Simulation summary

[r2SCAN+rVV10] Tl4BaSnTe4 in R-3m: average sound velocity vm = 1.42 km/s, maximum sound velocity over all directions = 2.59 km/s, minimum acoustic velocity v_min over all propagation directions = 1.08 km/s, Zac (polycrystalline) = 17.2 MRayl, κ_min (Cahill, 300 K) = 0.25 W m-1 K-1
[r²SCAN] ZrAuAl in P-6m2: formation energy = -0.68 eV/atom
[GGA-PBE] cesium chromate in P-3m1: volume per atom = 23.7 Å³/atom; vs measured: Cs2CrO4 (Pnma): volume 20.71 Å³/atom (diffraction)
[r²SCAN] MgNi3 in I4/mmm: highest magnetic moment on any atom = 0.74 Bohr magnetons, net magnetization = 0.38 T, magnitude of the spin polarisation of the Fermi-level density of states = 63 %, FM stabilisation energy against the most favourable competing order = 36 meV per magnetic atom
[r²SCAN] U5Si2B4 in Immm: formation energy = -0.37 eV/atom
[r²SCAN] Y2Ni3Si5 in Ibam: crystal density = 5.52 g/cm^3, energy above the convex hull of competing phases = -13 meV per atom, cohesive energy = 5.36 eV/atom, total DOS at the Fermi energy = 0.25 per eV per atom
[r2SCAN+rVV10] Mn2ZnSb2 in P4_2/nmc: crystal density = 5.72 g/cm^3, energy above the convex hull of competing phases = 109 meV per atom, cohesive energy = 2.92 eV/atom
[r²SCAN] Cd(CN)2 in P-43m: formation energy = 0.34 eV/atom; vs measured: Cd(CN)2 (Pn-3m): formation enthalpy 162.3 kJ/mol (single crystal, 298 K)
[r²SCAN] C14 LuMg2 in P63/mmc: formation energy = -0.05 eV/atom
[r2SCAN+U] vanadium(III) oxybromide in Pmmn: formation energy = -1.88 eV/atom
[r2SCAN+rVV10] SrAuP in P6_3/mmc: magnetic moment per atom = 0.00 μ_B/atom
[r²SCAN] EuBe2N2 in I4/mcm: volume per atom = 11.4 Å³/atom
[r²SCAN] Ba2TaMoO6 in P4/mmm: highest magnetic moment on any atom = 1.32 Bohr magnetons, net magnetization = 0.00 T, FM stabilisation energy against the most favourable competing order = -357.4 meV per magnetic atom
[r2SCAN+D4] (POCl3)(Cl2) in P2_1/m: formation energy = -0.94 eV/atom
[r²SCAN] VPtSi in Pnma, no spin: volume per atom = 14.0 Å³/atom
[an independent-particle absorption spectrum (r2SCAN+rVV10, shifted to HSE06's gap)] Zr2Br3Cl in Pm, gap: HSE06, wavelength: 589, thickness: 500: theoretical absorption onset offset E_onset − Eg = 0.52 eV, refractive index at 589 nm = 3.74, birefringence (λ = 589 nm) = 2.191